{"compound": "MoAsP", "space_group": "Pca21", "system": "+2% (001) biaxial strain, out-of-plane dimension fixed", "method": "DFT-r2SCAN", "mean distance to the nearest neighbour [Å]": 2.368, "shortest distance from P to its first shell of neighbours [Å]": 2.207, "longest distance from P to its first shell of neighbours [Å]": 2.535}
{"compound": "Mn4Co3Fe2", "space_group": "C2/m", "system": "same cell size and shape as Fe2Co3Pt4", "method": "DFT-PBEsol", "mean distance to the nearest neighbour [Å]": 2.470, "mean distance from the Mn site to its 12 nearest neighbours [Å]": 2.655}
{"compound": "Sn2GeSi", "space_group": "R-3m", "method": "PET-OMat-S (machine-learned potential)", "bulk modulus [GPa]": 46}
{"compound": "InNbP2O8", "space_group": "C2/m", "system": "at 3 GPa", "method": "DFT-r2SCAN", "refractive index at 193 nm": 1.741, "extinction coefficient at 193 nm": 0.945}
{"compound": "Au2PtSc", "space_group": "P4/mmm", "system": "same cell size and shape as ScPtPd2", "method": "SevenNet-0 (machine-learned potential)", "bulk modulus [GPa]": 220}
{"compound": "Cs2YScTe4", "space_group": "P-3m1", "method": "SevenNet-l3i5 (machine-learned potential)", "volume [Å³/atom]": 39}
{"compound": "FeCaRbCsH6", "space_group": "P3m1", "method": "PBEsol+DMFT", "calculated band gap [eV]": 0.4}
{"compound": "AlB2-type CrB2", "experiment": "ordered moment 0.5 μB (for Cr, in a cycloidal order, by neutron scattering, on a very thin sample)", "method": "HSEsol", "density of states within about 0.2 eV of the Fermi level [states/eV per atom]": 0.172, "spin polarisation near the Fermi level [%]": 17.36, "largest spin moment on one atom [μB]": 2.350}
{"compound": "Sc2STe2", "space_group": "R-3m", "system": "(0001) in-plane biaxial strain of +0.8%", "method": "rev-vdW-DF2", "density of states within about 0.2 eV of the Fermi level [states/eV per atom]": 0.166, "energy relative to the unstrained cell [meV/atom]": 0.719, "mean in-plane stress, positive in tension [GPa]": 0.699}
{"compound": "HgCd2Te3", "space_group": "Imm2", "method": "DFT (LDA)", "remark": "doubtful: it includes the strain energy of another functional's geometry", "formation energy [eV/atom]": -0.3}
{"compound": "Co4TaSc3", "space_group": "P4/mmm", "system": "(001) in-plane biaxial strain of -2%", "method": "OFR2", "density of states within about 0.2 eV of the Fermi level [states/eV per atom]": 0.734}
{"compound": "B2 RuHf", "system": "+3% axial strain along [111] at fixed cross-section", "method": "DFT-r2SCAN", "lowest optical phonon at the zone centre (negative if imaginary) [cm⁻¹]": 150.4}